BiGa3GeTe7 (P3m1, no. 156) was studied in LDA, where its density of states N(E) averaged over approximately EF ± 0.4 eV equals 0.413 states/eV per atom.
Within PBEsol, CHf3N4Zr2 (Immm, no. 71) (+3.6% biaxial strain in the (001) plane, other dimensions held) is found to have a ⟨dNN⟩ of 2.305 Å, a minimum distance from Zr to its nearest neighbors of 2.325 Å and a longest Zr bond length in the first coordination shell of 2.350 Å.
TeZn (P63mc, no. 186) (started as P63mc (form 1)) was studied in PBEsol, where its calculated minimum direct band gap equals 1.264 eV. When TeZn (F-43m) is measured, the band gap is 2.39 eV (2 K).
Within LAK, AlCuNb2 (Pmmm, no. 47) is found to have a calculated band-gap energy of 0.0 eV.